Li2GaAl3O4N2 (space group Pmc21) was studied in r²SCAN+rVV10, where its density equals 3.46 g/cc, its signed distance to the hull of all other phases (positive above) equals 39 meV per atom and its cohesive energy per atom equals 5.58 eV per atom.
Within r²SCAN, Ba2YCu3O7 (space group Pmmm) is found to have a max. atomic moment of 0.40 μB, a saturation magnetic polarisation Js of 0.00 T, a magnitude of the spin polarisation of the Fermi-level density of states of 0.00 % and an energy of the lowest non-ferromagnetic order relative to the ferromagnetic state of -26 meV per magnetic atom.
Within r²SCAN, Sc₂Si₃S (space group Cmcm, #63) is found to have a calculated band-gap energy of 0.00 eV.
The (112) surface plane of Ti₃NbTc₄ (space group I4/mmm, #139) was studied in r²SCAN, where its E_surf equals 2.96 J m⁻².
Within r²SCAN+rVV10, ZnBeSe₂ (space group I4̄2d, #122) is found to have an atomic volume of 19.6 Å³/atom.
Within r²SCAN, the (110) surface of Sc4Ru3Ga (space group Im-3m) (remark: on the Sc2RuGa side of (110), next to Ru and Sc) is found to have a DFT-r2SCAN energy of side-by-side CH₄ dissociation products of -1.45 eV.
K₂Ba₅Mg₃H₁₈ (space group R3̄m, #166) was studied in an estimate of Ce³⁺'s light (r²SCAN+U ΔSCF and a learned potential's force constants), where its estimated Stokes shift for trivalent cerium equals 0.20 eV and its estimated FWHM of each of the two Ce³⁺ emission bands at 300 K equals 243 meV.
Within r²SCAN+U, Ca₃CrO₅ (space group P4/nmm, #129) is found to have a signed distance to the hull of all other phases (positive above) of 58 meV per atom.
Within r²SCAN+rVV10, Y₂TiO₅ (space group C2/c, #15) is found to have a magnetization M of 0.00 Bohr magnetons per atom.
ScZr₂₃N₃₂ (space group Pm, #6) was studied in r²SCAN, where its magnetization M equals 0.00 Bohr magnetons per atom.
Within r²SCAN, the (102) surface of Zn2SnSiAs4 (space group I-42m) (remark: on (102), next to As and Sn) is found to have a dissociative adsorption barrier of gas-phase H₂ (r2SCAN) of 0.43 eV, a r2SCAN saddle-point energy for H₂ dissociation of 0.43 eV and a DFT-r2SCAN energy of side-by-side H₂ dissociation products of -0.32 eV.
Measurements on TaO2F (Pm-3m) find a bulk modulus of 36 GPa. TaO₂F (tantalum dioxyfluoride) (space group P6/mmm, #191) was studied in r²SCAN, where its B0 equals 95 GPa.
Rb₂HfO₃ (space group Cmcm, #63) was studied in r²SCAN, where its formation energy per atom equals -2.70 eV per atom.
layered hexagonal MgMoN₂ was studied in HSE06, where its calculated direct band gap equals 2.38 eV and its calculated energy gap including spin-orbit interaction equals 1.24 eV.
Within r²SCAN, Sr₃Ag₂As₃ (space group C2/c, #15) is found to have a magnetization M of 0.00 Bohr magnetons per atom.
Within r²SCAN, Zr₃₅Po (space group P6̄m2, #187) is found to have a calculated band-gap energy of 0.00 eV.